crystal; space group; measured; theory; remark; result
1T-HfTe2; P-3m1; -; PBE0; -; formation energy -1.02 eV per atom
corundum-type Mg₄O₉Ta₂; -; highest zone-centre phonon = 823 cm⁻¹ (powder, 84 K, Raman scattering); PBE0; without LO-TO splitting; highest zone-center phonon 830 cm⁻¹
hexagonal Laves phase LaOs₂; -; -; DFT-LDA; -; spin moment of Os 0.00 μB
iridium sesquisulfide; Pbcn, no. 60; -; B3LYP; -; theoretical band gap 2.13 eV
IrO2; P42/mnm; volume = 10.68 Å³/atom (diffraction); HSE06+D3; -; volume 10.4 Å³ per atom
tetraberyllium boride; P4/nmm, no. 129; bulk modulus = 132 GPa (ceramic, contains BeO and BeB2 impurities and some porosity); r²SCAN; -; bulk modulus 140 GPa
Yb2CdS4; Fd-3m; -; PBE+D3; -; spin moment of Yb 0.48 μB
double perovskite Cs2NaFeCl6; Fm-3m; -; r²SCAN; -; cohesive energy 3.32 eV per atom
antifluorite Rb2O; Fm-3m; volume = 25.52 Å³/atom (diffraction); r²SCAN; -; volume 26.0 Å³ per atom
corundum-type Ti2O3; R-3c; -; GGA-PBEsol; -; "elastic constant C33 331 GPa; elastic constant C44 95.8 GPa; elastic constant C66 86.1 GPa"
1T-nickel ditelluride; P-3m1, no. 164; volume = 22.94 Å³/atom (diffraction); vdW-DF-cx; -; volume 22.1 Å³ per atom
thallous sulfide; R3, no. 146; volume = 28.91 Å³/atom (diffraction); BLYP; -; volume 71.4 Å³ per atom
cubic Laves phase Cr₂Zr; -; -; revTPSS; -; magnetic moment 0.00 μB per atom
C14 ScFe2; P63/mmc; ScFe2 (Fd-3m): volume = 14.53 Å³/atom (diffraction); r2SCANh; -; volume 15.2 Å³ per atom
Ba2InSbSe5; Cmc21; -; BEEF-vdW; -; theoretical least direct gap 1.18 eV
yellow-phase cesium tin triiodide; Pnma, no. 62; -; GGA-PBEsol; -; formation energy -0.94 eV per atom
Mg₃N₄SiSr; I4₁/a, no. 88; a = 11.495, c = 13.512 Å (293 K, diffraction); rVV10; -; "lattice constant a 11.646 Å; lattice constant c 13.629 Å"
boron carbide; Cm, no. 8; -; revPBE; -; "lattice constant a 8.816 Å; lattice constant b 5.630 Å; lattice constant c 5.081 Å; cell angle β 118.86 degrees"
szomolnokite (FeSO4·H2O); C2/c; -; revPBE; -; "isotropic shear modulus 21.6 GPa; isotropic Young's modulus 54.6 GPa; isotropic Poisson's ratio 0.265; elastic constant C11 85.6 GPa; elastic constant C12 44.5 GPa; elastic constant C13 19.5 GPa"
AgBiP₂S₆; P-1, no. 2; -; r2SCAN, corrected for spin-orbit coupling; it relaxed far from the starting structure; formation energy -0.31 eV per atom
antifluorite Li2Se; Fm-3m; volume = 18.05 Å³/atom (diffraction); vdW-DF2; -; volume 18.8 Å³ per atom
rock-salt RbBr; Fm-3m; band gap = 7.2 eV (NaCl structure); HSEsol; -; theoretical least direct gap 5.40 eV
cerium dialuminide; Fd-3m, no. 227; -; GGA-PBE; -; magnetic moment 0.30 μB per atom
YCu2; Imma; -; optB86b-vdW; -; "isotropic shear modulus 23.1 GPa; isotropic Young's modulus 63.9 GPa; isotropic Poisson's ratio 0.382; elastic constant C11 137 GPa; elastic constant C12 63.4 GPa; elastic constant C13 94.3 GPa"
thallium bismuth telluride; R-3m, no. 166; -; r²SCAN; -; formation energy -0.36 eV per atom
α-Ta2C; P-3m1; formation enthalpy = -0.692 eV per atom (give or take 0.033, derived from data at 1,740 to 1,900 K, at 298 K, from equilibrium pressures of CO); HSE; -; formation energy -0.75 eV per atom
antifluorite rubidium sulphide; Fm-3m, no. 225; formation enthalpy = -361 kJ/mol (298 K); BEEF-vdW, with its ensemble's spread; -; formation energy -1.07 eV per atom
pyrophanite (MnTiO3); R-3; a = 5.137 Å (ilmenite, 298 K); BEEF-vdW; -; "lattice constant a 5.171 Å; lattice constant c 14.454 Å"
gamma-InSe; R3m; smallest direct gap = 1.35 eV (rhombohedral); B3LYP; it relaxed far from the starting structure; theoretical least direct gap 2.16 eV
cubic mercuric telluride; F-43m, no. 216; bulk modulus = 43 GPa (zincblende); rVV10; -; bulk modulus 36 GPa
bis-boronic acid; P2₁/c, no. 14; -; HSE06+D3; -; theoretical least direct gap 6.27 eV
nickel tantalate; P4₂/mnm, no. 136; a = 4.7, c = 9.1 Å (trirutile); r2SCAN+D3; -; "lattice constant a 4.715 Å; lattice constant c 9.073 Å"